Computed values

Within r²SCAN, Ni3Si2 in Pmmn is found to have a ΔE$_{f}$ of -0.44 eV atom⁻¹. Experimentally, Ni3Si2 (Cmc21) has a formation enthalpy of -228 kJ/mol (thermochemical value of Oelsen and Samson-Himmelstjerna).
Cs$_{4}$PbGe$_{3}$ in P$\bar{4}$3n was studied in HSE06, where its calculated minimum vertical gap between the valence and conduction bands equals 1.79 eV and its bandgap calculated with spin–orbit coupling (SOC) equals 1.65 eV.
Within r²SCAN, Sc$_{3}$SiSe$_{2}$ in Immm (spin-orbit: if heavy) is found to have a phonon-limited resistivity at 300 K along the most conductive direction (r2SCAN, with any spin-orbit correction) of 16.70 μΩ-cm, a r2SCAN electrical resistivity anisotropy ratio (max/min, including any SOC correction) of 1.28, a phonon contribution to the resistivity at 77 K from Ziman's formula with the r2SCAN functional and any spin-orbit coupling (SOC) correction of 2.17 μΩ-cm, a temperature coefficient of the phonon-limited resistivity at 300 K (r2SCAN, with any spin-orbit correction) of 0.385 % per K, an electron Drude lifetime τ$_{D}$ at T = 300 K from r2SCAN, with spin–orbit correction if any of 16.5 fs and a r2SCAN plasma energy including any spin-orbit correction of 3.93 eV.
Within r²SCAN, Hf$_{4}$Ta$_{3}$Mo$_{4}$Os in P4/mmm is found to have a magnetization M of 0.00 μB/atom.
Li$_{2}$CaSi$_{4}$S$_{4}$ in P$\bar{3}$m1 was studied in r2SCAN+rVV10 with independent particles and HSE06's gap, where its spread of the absorption onset energy E$_{onset}$ between polarisations equals 1.55 eV, its high-frequency dielectric constant ε$_{∞}$ in the independent-particle approximation equals 6.52, its maximum theoretical power conversion efficiency (PCE) of a solar absorber layer 500 nm thick equals 28.1 % and its linear absorption coefficient at a wavelength of 589 nm equals 4.18 per μm.
CsKMgCl$_{4}$ in Pnma was studied in r²SCAN, where its bulk elastic modulus equals 10 GPa.
Within r²SCAN, CaPd3B in Pm-3m is found to have a density of 7.88 g/cm³, an atomisation energy per atom of 4.67 eV atom⁻¹ and a DOS(E$_{F}$) of 0.777 per eV per atom.
Cs5NiO4 in P21/c was studied in r2SCAN+U, where its ΔE$_{f}$ equals -1.24 eV atom⁻¹.
Within r2SCAN+rVV10, ZnBe4Te5 in I-4 is found to have a bulk elastic modulus of 59 GPa.
Within r²SCAN, ScOs$_{2}$Ga in Fm$\bar{3}$m is found to have a ΔE$_{f}$ of -0.11 eV atom⁻¹.
Within r²SCAN, Sr$_{2}$Rh in I4/mcm is found to have a density of 4.97 g/cm³, an energy relative to competing phases of 69 meV atom⁻¹, an atomisation energy per atom of 3.15 eV atom⁻¹ and a DOS(E$_{F}$) of 0.63 per eV per atom.
TiTaIrPtSi$_{2}$ in Pmm2 was studied in GGA-PBEsol, where its magnetization M equals 0.00 μB/atom.
Within r²SCAN, Na$_{2}$Cr$_{3}$Hf$_{4}$Si$_{3}$O$_{24}$ in P1 is found to have a ΔE$_{f}$ of -2.77 eV atom⁻¹.
Within Boltzmann equation in PET-MAD, on a structure that the potential relaxed and DFT didn't, La$_{3}$SbO$_{3}$ in C2/c (temperature: 300) is found to have a relative coherence contribution to the lattice thermal conductivity at 300 K (BTE, machine-learned potential) of 15.07 %, a fractional four-phonon scattering rate Γ$_{4}$/Γ$_{tot}$ of heat-carrying phonons at 300 K from the Boltzmann transport equation (BTE) using an ML interatomic potential of 7.5 %, a MLIP-BTE mean free path Λ$_{50}$ at 50% thermal conductivity accumulation at 300 K of 16.4 nm, a lattice thermal conductivity along the a axis at 300 K from the Boltzmann transport equation with a machine learning interatomic potential of 1.67 W/mK, a lattice thermal conductivity along the b axis at 300 K from the Boltzmann transport equation with a machine-learning potential of 3.71 W/mK and a lattice contribution to the c-axis thermal conductivity at 300 K from Boltzmann transport theory with a machine learning potential (MLP) of 3.45 W/mK.
Sr$_{2}$NiPdH$_{6}$ in Fm$\bar{3}$m was studied in r2SCAN, from the optical spectrum, where its Drude plasma frequency equals 4.40 eV.
Within r2SCAN+rVV10, Na$_{2}$SnGeI$_{3}$Br$_{3}$ in R3 is found to have a ΔE$_{f}$ of -0.95 eV atom⁻¹.